Simulation summary

When marcasite-type FeSe2 in Pnnm is calculated with DFT (PBEsol), the density is 7.453 g/cm³, the mean distance to the nearest neighbour is 2.328 Å, the lattice constant a is 4.722 Å, the lattice constant b is 5.689 Å, the lattice constant c is 3.546 Å and the mean distance from the Se site to its 4 nearest neighbours is 2.394 Å. In experiments on it, the density is 7.2 g/cm³ (ferroselite, directly measured, natural mineral) and a = 4.8, b = 5.782, c = 3.583 Å (diffraction, on the paper's own axes).
When Bi1 Se2 Tl1 in R3̄m, no. 166 is calculated with r2SCAN meta-GGA, the density is 7.862 g/cm³, the mean distance to the nearest neighbour is 3.047 Å, the lattice constant a is 4.277 Å, the lattice constant c is 22.85 Å and the mean distance from the Se site to its 6 nearest neighbours is 3.125 Å. Experimentally, Bi1 Se2 Tl1 (R-3m) has a = 4.24, c = 22.33 Å (rhombohedral).
We ran DFT (PBEsol) on ZnTe in F-43m (+2% biaxial strain in the (001) plane) and found that its density is 5.655 g/cm³, its mean distance to the nearest neighbour is 2.641 Å, its shortest distance from Te to its first shell of neighbours is 2.641 Å, its longest distance from Te to its first shell of neighbours is 2.641 Å and its strain normal to the (001) plane is -2.329 %. Experiment gives unstrained ZnTe (zincblende, F-43m) a density of 5.636 g/cm³.
We ran DFT (PBEsol) on Cl1 Mn2 Sb1 in P3m1, no. 156 (remark: doubtful: the cell's symmetry or starting geometry may have kept it from a lower structure) and found that its density is 4.390 g/cm³, its mean distance to the nearest neighbour is 2.599 Å, its lattice constant a is 4.591 Å, its lattice constant c is 5.533 Å and its mean distance from the Sb site to its 4 nearest neighbours is 2.692 Å.
We ran DFT (PBE) on C1 Ta1 Zr1 in P3m1, no. 156 and found that its density is 10.21 g/cm³, its mean distance to the nearest neighbour is 2.242 Å, its lattice constant a is 3.207 Å, its lattice constant c is 25.94 Å and its mean distance from the Zr site to its 3 nearest neighbours is 2.297 Å.
We ran DFT (PBEsol) on Ag1 Cu1 Se1 in Cmcm, no. 63 (at 10 GPa) and found that its density is 9.228 g/cm³, its mean distance to the nearest neighbour is 2.586 Å, its shortest distance from Cu to its first shell of neighbours is 2.457 Å, its longest distance from Cu to its first shell of neighbours is 2.457 Å and its change in volume is -21.92 %. In experiments on Ag1 Cu1 Se1 (eucairite) at ambient pressure, the density is 7.7 g/cm³.
When anti-K2NiF4-type Ca₄Bi₂O is calculated with r2SCAN meta-GGA, the density is 5.309 g/cm³, the mean distance to the nearest neighbour is 2.714 Å, the lattice constant a is 4.744 Å, the lattice constant c is 16.52 Å and the mean distance from the Bi site to its 9 nearest neighbours is 3.335 Å. In experiments on it, a = 4.719 Å.
When AuN2 in Fmmm is calculated with r2SCAN+rVV10, the density is 8.320 g/cm³, the mean distance to the nearest neighbour is 1.972 Å, the lattice constant a is 3.022 Å, the lattice constant b is 6.609 Å, the lattice constant c is 8.992 Å and the mean distance from the N site to its 2 nearest neighbours is 1.972 Å.
When Ba3 O9 Sn2 Zr1 in P3̄m1, no. 164 is calculated with DFT (PBE), the density is 6.651 g/cm³, the mean distance to the nearest neighbour is 2.262 Å, the lattice constant a is 5.927 Å, the lattice constant c is 7.261 Å and the mean distance from the Ba site to its 12 nearest neighbours is 2.964 Å.
We ran DFT (PBE) on Ga1 N6 Sc5 in C2/m, no. 12 and found that its density is 4.643 g/cm³, its mean distance to the nearest neighbour is 2.220 Å, its lattice constant a is 16.38 Å, its lattice constant b is 3.168 Å, its lattice constant c is 5.513 Å and its β of the conventional cell is 108.8 °.
We ran DFT (PBEsol) on Be1 Pb1 S1 Se1 in R3m, no. 160 and found that its density is 5.615 g/cm³, its mean distance to the nearest neighbour is 2.409 Å, its lattice constant a is 3.621 Å, its lattice constant c is 25.57 Å and its mean distance from the Be site to its 6 nearest neighbours is 2.858 Å.
We ran DFT (PBE) on Ru in Im-3m and found that its density is 11.82 g/cm³, its mean distance to the nearest neighbour is 2.642 Å, its lattice constant a is 3.051 Å and its mean distance from the Ru site to its 8 nearest neighbours is 2.642 Å. Measurements on Ru (hcp, P63/mmc) find a density of 12.4 g/cm³ (293 K).
When normal spinel Mg2SnO4 in Fd-3m is calculated with DFT (PBE), the density is 4.712 g/cm³, the mean distance to the nearest neighbour is 2.024 Å, the lattice constant a is 8.672 Å and the shortest distance from Sn to another atom is 1.993 Å. Measurements on it find a density of 4.864 g/cm³ (spinel, X-ray density) and a = 8.6 Å (H1_1 (spinel type), diffraction).
When Hf1 O4 Zr1 in P4̄m2, no. 115 is calculated with DFT-LDA, the density is 8.655 g/cm³ and the mean distance to the nearest neighbour is 2.063 Å.
We ran DFT (PBE) on Al1 Ga2 N3 in P3m1, no. 156 and found that its density is 5.064 g/cm³, its mean distance to the nearest neighbour is 1.934 Å, its lattice constant a is 3.182 Å, its lattice constant c is 7.795 Å and its mean distance from the Al site to its 4 nearest neighbours is 1.923 Å.
When paraelectric hexagonal YMnO₃ is calculated with DFT (PBEsol), the density is 5.183 g/cm³, the mean distance to the nearest neighbour is 1.976 Å, the lattice constant a is 3.564 Å, the lattice constant c is 11.17 Å and the mean distance from the Y site to its 6 nearest neighbours is 2.262 Å. In the lab, YMnO3 (hexagonal, P63cm) shows a density of 5.14 g/cm³ (single crystal).